Calculated properties

orthorhombic Pb2BiTaO6 in Amm2, No. 38 / MACE-MPA-0 (machine-learned potential) / atomic volume 17.6 Å3/atom
hexagonal CrPtAs in P-62m, No. 189 / PBE / atomic volume 15.9 Å3/atom
tetragonal Sr2HfSnO6 in P4/mmm, No. 123 / PET-OMAD-S (machine-learned potential) / atomic volume 13.6 Å3/atom
orthorhombic ordered PbS0.25Se0.375Te0.375 in Pmm2, No. 25 / PBE / atomic volume 32.0 Å3/atom
tetragonal ZrZn2Ga in P4/mmm, No. 123 / revPBE / atomic volume 17.1 Å3/atom
rhombohedral ordered LiTa0.5Nb0.5O3 in R3, No. 146, +4.5% equibiaxial strain in (0001) / PBE / atomic volume 12.5 Å3/atom
orthorhombic ordered Sn0.5Si0.5O2 in Cmmm, No. 65, -0.5% equibiaxial strain in (010) / rigid-ion Morse (force field) / atomic volume 10.0 Å3/atom
rhombohedral ordered GeSe0.25S0.75 in R3m, No. 160 / PBE / atomic volume 21.7 Å3/atom
antifluorite Rb2S in Fm-3m / PBEsol / atomic volume 37.8 Å3/atom [expt.: volume = 37.31 Å³/atom (diffraction)]
hexagonal LiAg3 in P63/mmc, No. 194, +3% equibiaxial strain in (0001) / PET-OMat-S (machine-learned potential) / atomic volume 17.7 Å3/atom
tetragonal ordered Mg0.5Cd0.5S in I-42d, No. 122 / PET-OMAD-S+D3(BJ) (machine-learned potential) / atomic volume 22.9 Å3/atom
GaB5As6 in Pmm2 / GFN1-xTB (tight binding) / atomic volume 14.6 Å3/atom